We ran r²SCAN+U on CrSnSbO6 (P4_2nm) and found that its volume is 11.2 Å³/atom.
We ran r2SCAN on Li2Sn2S3 (C2/m) and found that its volume is 24.5 Å³/atom.
When Hg2Tl7 (P-3m1) is calculated with r2SCAN, the volume is 29.3 Å³/atom.
When Ta2AlC MAX phase (P6_3/mmc) is calculated with r2SCAN, the volume is 14.3 Å³/atom.
When Sc3ReB7 (Cmcm) is calculated with r2SCAN, the volume is 10.3 Å³/atom.
We ran r²SCAN+rVV10 on I-Cu2WSe4 and found that its volume is 23.5 Å³/atom.
We ran r2SCAN on Ag2HgSiSe4 (I-42m) and found that its volume is 25.8 Å³/atom.
We ran r2SCAN on FeRh6B3 (Cm) and found that its volume is 11.4 Å³/atom.
When Zr2Al4C5 (R-3m) is calculated with r2SCAN, the volume is 12.0 Å³/atom. Experiment gives Zr2Al4C5 (R3m) a volume of 11.86 Å³/atom (diffraction).
When Ho2Sc (R-3m) is calculated with r2SCAN, the volume is 29.3 Å³/atom.
When akimotoite (MgSiO3) (R-3) is calculated with r2SCAN, the volume is 8.8 Å³/atom. Experiment gives it a volume of 8.75 Å³/atom (diffraction).
When Fe5Ni2 (I4/mmm) is calculated with r2SCAN, the volume is 11.5 Å³/atom.
When Gd3Cu3Sb4 (I-43d) is calculated with r2SCAN, the volume is 22.2 Å³/atom.
We ran r2SCAN on Sc3Cu4Si4 (Immm) and found that its volume is 14.9 Å³/atom.
When V2N (P-3m1) is calculated with r2SCAN, the volume is 10.4 Å³/atom.
When In5Te (P-1) (no spin) is calculated with r²SCAN+rVV10, the volume is 27.6 Å³/atom.
When kesterite Cu2ZnGeS4 (I-4) is calculated with HSE06, the volume is 18.9 Å³/atom.
When K2PdS2 (Immm) is calculated with r²SCAN+rVV10, the volume is 23.6 Å³/atom.
We ran r2SCAN on SmAgO2 (R-3m) and found that its volume is 17.8 Å³/atom.
When Y2NpS3 (I4/mmm) is calculated with r2SCAN, the volume is 21.5 Å³/atom.
We ran r2SCAN on ZrNbC2 (I4_1/amd) and found that its volume is 12.1 Å³/atom.
When NaGeN (P6_3mc) is calculated with r²SCAN+rVV10, the volume is 14.0 Å³/atom.
We ran r2SCAN on YCu6O8Cl (Fm-3m) and found that its volume is 12.1 Å³/atom.
We ran r2SCAN on Tc5Si (C2/m) and found that its volume is 13.7 Å³/atom.